tetragonal Ga15 Sc1 Se32 Te8 in I-4, (1 0 0) face by r²SCAN => surface energy 0.2 J/m2
orthorhombic lead copper oxide (PbCuO2) in Imma by r²SCAN => volume 14 Å³/atom
tetragonal Ag1 As2 In3 Te2 in P-4m2 by HSE06 => calculated band gap 0.4 eV
La2NiOsO6 in P21/c by r²SCAN => mean surface energy of the equilibrium shape 1.344 J/m², share of the equilibrium shape on its main form of face 18 %, flatness of the equilibrium shape 1.04, elongation of the equilibrium shape 1.05, sphericity of the equilibrium shape 0.95, formation energy of a 5 nm particle -2.326 eV per atom
monoclinic silver nickel oxide (Ag2NiO2) in C2/m by r2SCAN+rVV10 => energy of formation -0.6 eV/atom
tetragonal magnesium silver antimonide in I-4c2 by HSE06 => calculated least direct gap 0.78 eV, calculated band gap with spin-orbit coupling 0.31 eV; vs measured: band gap = 0.16 eV (estimate from experiment)
VCuAl2 in P4/mmm, (110) surface by r²SCAN => surface energy 2.0 J/m2
Ga4SnO8 in C2/m, interstitial Ga by the study of a defect (r2SCAN, against HSE06's band edges) => defect's formation energy in mid-gap, under the growth that favours it 0.04 eV, interstitial's formation energy in mid-gap, from its element -0.97 eV